Computed values

Compound, Space group, System, Functional, Remark, Result, lab value
BeTe, F-43m, -, r²SCAN, -, atomic volume 23 Å3/atom, -
cubic perovskite barium zirconate, -, (111) in-plane biaxial strain of -1%, GGA-PBE, -, atomic volume 15 Å3/atom, unstrained BaZrO3 (Pm-3m): volume = 14.73 Å³/atom (diffraction)
Al3P2As, Cm, -, GFN1-xTB (tight binding), -, atomic volume 21 Å3/atom, -
HfSSe, "P3m1, no. 156", +3% shear deformation between [0001] and [1-100], rev-vdW-DF2, -, calculated energy gap 0.6 eV, -
Zn2SO, Cm, -, GGA-PBEsol, -, calculated energy gap 1.2 eV, ZnO0.5S0.5 (alloy): band gap = 2.6 eV (films by pulsed laser deposition and ALD)
lithium chloride, "I4/mmm, no. 139", -, optB88-vdW, -, atomic volume 20 Å3/atom, LiCl (Fm-3m): volume = 17.00 Å³/atom (diffraction)
MnFeOS, R3m, -, PET-OMat-S (machine-learned potential), without LO-TO splitting, top zone-centre optical mode 347 cm^-1, -
CrNbTiN3, "P-3m1, no. 164", "P-3m1 ordered phase, 0% dissimilar pairs", HSE06, -, calculated energy gap 0.0 eV, -
AlGa2InO6, "Cm, no. 8", -, GGA-PBEsol, -, isotropic aggregate VS 3.397 km s⁻¹; θD^el 507.9 K, -
Ti3HfSi2Ge2, "Pm, no. 6", -, GGA-PBEsol, -, min. Ti–1NN distance 2.550 angstrom; d_max from Ti to its first coordination shell 2.923 angstrom, -
La2CoGeO6, P4/mmm, -, GGA-PBEsol, -, magnetic moment per atom 0.2 μ_B/atom, -
Ga2InSb3, "P3m1, no. 156", -, LDA, -, bulk modulus B 52 GPa, -
ZrHfN2, "P-6m2, no. 187", "P-6m2 ordered phase, 50% dissimilar pairs", GGA-PBE, "doubtful: the k-mesh, or the interpolation on it, may be too coarse", mean density of states in a window of roughly ±0.4 eV centred on EF 0.251 states/eV per atom, -
tungsten dioxide, "R3m, no. 160", -, rev-vdW-DF2, -, elastic constant C33 54.78 GPa; elastic constant C44 12.31 GPa; Poisson's ratio (Hill) 0.258, -
Sc2AlLaO6, "P-3m1, no. 164", -, GGA-PBEsol, -, calculated energy gap 3.1 eV, -
Te11Se, "C2, no. 5", -, GGA-PBEsol, -, atomic volume 31 Å3/atom, -
CdPbSeTe, "R3m, no. 160", "ε_[0001] = +1.6%, uniaxial", AM05, -, strain energy per atom 0.965 meV/atom; applied uniaxial stress (σ > 0 for tension) 0.727 GPa, -
SrCaZr2O6, P4/mmm, -, LDA+U, doubtful, directionally averaged hole effective mass (harmonic mean) 1.218 m_0, -
delafossite ScCuO2, R-3m, +2.4% uniaxial strain along [0001], rigid-ion Morse (force field), -, strain energy per atom 10.20 meV/atom; applied uniaxial stress (σ > 0 for tension) 10.49 GPa, -
Mg6O5S, "P2/m, no. 10", "ε_[010] = -0.75%, uniaxial", MACE-MPA-0 (machine-learned potential), -, atomic volume 11 Å3/atom, -
LaSc3C, "Pm-3m, no. 221", -, MACE-MPA-0 (machine-learned potential), -, minimum optical phonon frequency ω_min at the Γ point (imaginary modes negative) 76.37 cm^-1, -
SnSi2O6, C222, -, PBE+D3, -, calculated direct band gap 3.190 eV, -
titanium orthosilicate, "P-3m1, no. 164", -, LDA, -, calculated direct band gap 3.066 eV, -
sodium hydrosulfide, "P21/m, no. 11", -, TPSS, doubtful: it includes the strain energy of another functional's geometry, relative energy vs. the Pbcm polymorph -9.48 meV/atom, -